[DFT (PBE)] BiKO6Zr2 (space group Pmm2): volume = 14.8 Å³ per atom
[PET-OMat-S (machine-learned potential)] GeO4Si (space group P-421m), at 2.5 GPa: volume = 8.8 Å³ per atom
[DFT (PBEsol)] SnSiO3 (space group Cm): mean distance from the Sn site to its first shell of neighbours = 2.397 Å
[DFT (PBE)] Ru4PtNi3 (space group P4/mmm): volume = 13.0 Å³ per atom
[DFT (PBE)] InNa2Tl (space group F-43m): elastic constant C44 = 14.67 GPa, Poisson's ratio (Hill average) = 0.346
[DFT (PBEsol)] CuCo2S4 (space group Fd-3m), at 10 GPa: volume = 13.6 Å³ per atom [measured: CuCo2S4 (Fd-3m) at ambient pressure: volume 15.14 Å³/atom (diffraction)]
[r2SCAN+rVV10] antiperovskite Ca3OSn (space group Pm-3m), +2.25% strain along [001], no Poisson relaxation: energy relative to the unstrained cell = 4.422 meV/atom, uniaxial stress, positive in tension = 2.592 GPa
[rev-vdW-DF2] PbSiAs2 (space group P3m1): density of states within about 0.2 eV of the Fermi level = 0.351 states/eV per atom, mean Fermi velocity = 6.385 10⁵ m/s
[DFT-LDA] Heusler TiRu2Al (space group Fm-3m): density of states within about 0.2 eV of the Fermi level = 0.859 states/eV per atom, mean Fermi velocity = 3.473 10⁵ m/s
[DFT (PBEsol)] Au4InAg (space group R3), -1% biaxial strain in the (0001) plane (remark: doubtful): energy relative to the unstrained cell = 2.510 meV/atom
[DFT (PBEsol)] AlInPSb (space group P3m1), +0.75% isotropic strain within the (11-20) plane (remark: without LO-TO splitting): top optical phonon = 396 cm⁻¹
[DFT (PBEsol)] BiNa6O8Sb (space group P2), -4.5% (100) biaxial strain, out-of-plane dimension fixed: mean distance to the nearest neighbour = 2.104 Å, shortest distance from O to its first shell of neighbours = 1.944 Å, longest distance from O to its first shell of neighbours = 2.369 Å
[MEAM (force field)] CoFe2Ni (space group R-3m): bulk modulus = 193 GPa
[DFT-LDA] AgAs2CuMn2 (space group Pm), under uniaxial strain of -0.75% in the [100] direction: density of states within about 0.4 eV of the Fermi level = 0.437 states/eV per atom, largest spin moment on one atom = 3.740 μB
[DFT (PBE)] Be3CdO4 (space group Amm2): volume = 9.7 Å³ per atom
[DFT (PBEsol)] CuFMgN (space group P3m1): density = 3.770 g/cm³, mean distance to the nearest neighbour = 1.868 Å, lattice constant a = 3.311 Å, lattice constant c = 5.606 Å, mean distance from the Cu site to its first shell of neighbours = 1.774 Å